With rVV10, we obtain for triclinic C₆H₁₆Al₂Cl₄N₂ [P-1, #2] a mean atomic volume of 11.1 Å^3/atom.
Calculations on trigonal HgMnSeTe [P3m1, #156] with DFT (PBEsol) yield a mean atomic volume of 29.5 Å^3/atom.
With MACE-MPA-0 (machine-learned potential), we obtain for orthorhombic ScBiO₄ [Cmmm, #65] a mean atomic volume of 13.5 Å^3/atom.
Calculations on monoclinic C₇H₈S [P2₁, #4] with PET-OMAD-S+D3(BJ) (machine-learned potential) (remark: doubtful: it relaxed to a cell whose proportions differ from the given one's by over 8%) yield a mean atomic volume of 9.6 Å^3/atom.
With r2SCAN meta-GGA, we obtain for Mn6PtPd [Fm-3m] (remark: doubtful) a mean atomic volume of 15.4 Å^3/atom.
With r2SCAN meta-GGA, we obtain for rhombohedral Pb₂Hf₇O₁₆ [R-3, #148] a mean atomic volume of 12.5 Å^3/atom.
Calculations on CCl4 [C2/c] (at 8 GPa) with rVV10 yield a mean atomic volume of 17.9 Å^3/atom.
With HSE06+D3, we obtain for monoclinic CHN₅O₃ [Cc, #9] (uniaxial [001] strain of -2.4%) (remark: doubtful: two programs disagree under rVV10) a mean atomic volume of 11.3 Å^3/atom. Experiment gives unstrained CHN5O3 (Cc) a volume of 11.22 Å³/atom (173 K, diffraction).
With HSE06 hybrid DFT, we obtain for orthorhombic Li₇Cu [Cmmm, #65] (remark: doubtful: it relaxed to a cell whose proportions differ from the given one's by over 8%) a mean atomic volume of 18.1 Å^3/atom.
Calculations on monoclinic C₃H₃IN₂O₃ [P2₁/m, #11] (at 3 GPa) with HSE06+D3(BJ) yield a mean atomic volume of 10.9 Å^3/atom.
Calculations on trigonal BaTiAs₂O₈ [P-3, #147] (biaxial ε_∥ = +4.5%, (0001) plane) with r2SCAN meta-GGA yield a mean atomic volume of 15.2 Å^3/atom.
Calculations on Pd15AgSn4 [P4/mmm] with HISS yield a mean atomic volume of 15.8 Å^3/atom.
Calculations on hexagonal La₂YScO₆ [P-6m2, #187] (uniaxial [0001] strain of -1%) with HSE06 hybrid DFT yield a mean atomic volume of 19.4 Å^3/atom.
With HSE06 hybrid DFT, we obtain for cubic indium monotelluride (InTe) [Pm-3m, #221] a mean atomic volume of 28.1 Å^3/atom. When InTe (Fm-3m) is measured, the volume is 29.22 Å³/atom (diffraction).
With rigid-ion Morse (force field), we obtain for SrTiO3 [Amm2] (remark: doubtful) a mean atomic volume of 12.1 Å^3/atom. In the lab, SrTiO3 (Pm-3m) shows a volume of 11.91 Å³/atom (diffraction).
Calculations on cubic ordered ZrRu₂Sn₀.₂₅Ge₀.₇₅ [Pm-3m, #221] with r2SCAN meta-GGA yield a mean atomic volume of 15.6 Å^3/atom.